Calculated properties

Compound & Space group & Method & ΔEf [eV atom⁻¹] & expt. \\
\hline
trigonal K₂CaGe₂Te₂O₁₂ & P3̄, trigonal & HSE06+D3 & -1.70 & - \\
monoclinic NbTeI & Cm, monoclinic & r2SCAN+rVV10 & -0.58 & - \\
tetragonal ordered Zr₀.₅Ti₀.₅O₂ & I4̄m2, tetragonal & r2SCAN & -3.48 & ZrTiO4 (orthorhombic alpha-PbO2 type, disordered, Pbcn): formation enthalpy = -2015 kJ/mol (powder, 298 K, oxide-melt solution calorimetry with tabulated oxide enthalpies) \\
monoclinic SrMg₅As₄ & P2/m, monoclinic & r2SCAN+rVV10 & -0.93 & - \\
hexagonal Cs₂Ni₃S₄ & P6₃/mmc, hexagonal & r2SCAN+rVV10 & -0.91 & - \\
tetragonal Ac₃Hf₂N₆ & I4/mmm, tetragonal & r2SCAN & -1.56 & - \\
cubic K₈Li₆Be₆SiF₃₀ & Pm3̄, cubic & r2SCAN+rVV10 & -3.35 & - \\
triclinic Be₂P₂S₆ & P1̄, triclinic & r2SCAN+rVV10 & -0.54 & - \\
monoclinic NaBO₂ (sodium metaborate) & P2₁, monoclinic & r2SCAN+rVV10 & -2.42 & NaBO2 (R-3c): formation enthalpy = -977 kJ/mol, or -2.531 eV/atom (298 K) \\
tetragonal LiZrPt₂ & P4/mmm, tetragonal & r2SCAN & -0.96 & - \\
Pb2SnF6 & P-1 & r2SCAN+rVV10 & -2.50 & - \\
orthorhombic CeNiSi₂ & Cmcm, orthorhombic & r2SCAN & -0.84 & - \\